First-principles data

Q: What does r²SCAN give for ScNiAl intermetallic [Cmcm]?
A: The heat of formation is -0.62 eV atom⁻¹.

Q: What does r²SCAN give for the lithium silver gold oxide Li2AgAuO4 [P42/mnm]?
A: The heat of formation is -0.96 eV atom⁻¹.

Task: estimate the r²SCAN+rVV10 result for the rubidium nickel hydride Rb2NiH6 [Fm-3m].
Answer: heat of formation -0.27 eV atom⁻¹

Q: What does r²SCAN give for O2-lithium cobalt oxide?
A: The heat of formation is -1.73 eV atom⁻¹.
In the lab, LiCoO2 (R-3m) shows a formation enthalpy of -678.1 kJ/mol, or -1.757 eV/atom (powder, 298 K, high-temperature oxide melt drop solution calorimetry).

Task: estimate the r²SCAN+D4 result for the tungsten molybdenum telluride W2MoTe6 [P-62m].
Answer: heat of formation -0.13 eV atom⁻¹

Task: estimate the GGA-PBEsol result for the barium platinum zinc silicide BaPt3ZnSi4 [Cmcm].
Answer: heat of formation -0.69 eV atom⁻¹

Task: estimate the r²SCAN+U+rVV10 result for the silver titanium chloride Ag2TiCl6 [P42/mnm].
Answer: heat of formation -1.21 eV atom⁻¹

Q: What does r²SCAN+rVV10 give for CuCs2SbSe4 [Fddd]?
A: The heat of formation is -0.76 eV atom⁻¹.

Q: What does r²SCAN+U give for FeAgOF2 [P63/mmc]?
A: The heat of formation is -1.70 eV atom⁻¹.

Task: estimate the r²SCAN result for nickel ferrite [Imma].
Answer: heat of formation -1.55 eV atom⁻¹
In experiments on NiFe2O4 (alloy, Fd-3m), the formation enthalpy is -1071 kJ/mol (298.15 K, assessed experimental thermochemistry).

Task: estimate the r²SCAN result for the potassium silver copper oxide K2AgCuO4 [Immm].
Answer: heat of formation -0.94 eV atom⁻¹

Q: What does r²SCAN+rVV10 give for the cesium mercury palladium chloride Cs2HgPdCl6 [Fm-3m]?
A: The heat of formation is -1.46 eV atom⁻¹.

Q: What does r²SCAN+rVV10 give for NaCu2InI6 [R3]?
A: The heat of formation is -0.59 eV atom⁻¹.

Q: What does r²SCAN give for CsCdScS3 [R3m]?
A: The heat of formation is -1.56 eV atom⁻¹.

Q: What does r²SCAN+rVV10 give for the rubidium lithium selenide RbLiSe [P4/nmm]?
A: The heat of formation is -1.39 eV atom⁻¹.

Q: What does r²SCAN give for the potassium copper iridium oxide K2Cu2IrO6 [C2/m]?
A: The heat of formation is -1.05 eV atom⁻¹.